With DD-r²SCANH with spin-orbit coupling, we obtain for CaCd2P2 (P-3m1) a theoretical energy gap of 1.78 eV. In experiments on CaCd2P2 (P-3m1), the band gap is 1.58 eV (powder, photoluminescence).
With r²SCAN, we obtain for GdTaON2 (Pna21) a theoretical energy gap of 1.73 eV.
With HSE, we obtain for Bi12WMo3Te2O36 (P1) a theoretical energy gap of 3.11 eV.
Calculations on ScAlO3 (P63cm) with HSE yield a theoretical energy gap of 6.34 eV.
With r²SCAN+rVV10, we obtain for Li2Cd3Te4 (P-43m) a theoretical energy gap of 1.68 eV.
With r²SCAN, we obtain for ReNiB (Pnma) a theoretical energy gap of 0.00 eV.
Calculations on Ga2SbAs (I-42d) with HSE yield a theoretical energy gap of 1.07 eV. In the lab, GaAs0.5Sb0.5 (alloy, F-43m) shows a band gap of 0.81 eV.
With r²SCANh, we obtain for BaAg2SiO4 (I222) a theoretical energy gap of 1.89 eV.
Calculations on K2Se3 (Aea2) with r²SCAN+rVV10 yield a theoretical energy gap of 0.93 eV.
Calculations on MgNbTe2Cl (P3m1) with HSE06+D3 yield a theoretical energy gap of 1.13 eV.
Calculations on MgCd2Te3 (Cc) with DD-r²SCANH with spin-orbit coupling yield a theoretical energy gap of 2.32 eV.
Calculations on GaVO4 (P2/c) with HSEsol yield a theoretical energy gap of 5.32 eV.
With HSE, we obtain for Zn2Sb3As (P21/c) a theoretical energy gap of 0.58 eV.
Calculations on Al4Si3O12 (Pnma) with HSE yield a theoretical energy gap of 7.09 eV.
Calculations on GdScS3 (Pnma) with HSE yield a theoretical energy gap of 2.80 eV. When it is measured, the band gap is 2.1 eV (optical band gap).
Calculations on rutile OsO2 with r²SCAN yield a theoretical energy gap of 0.00 eV.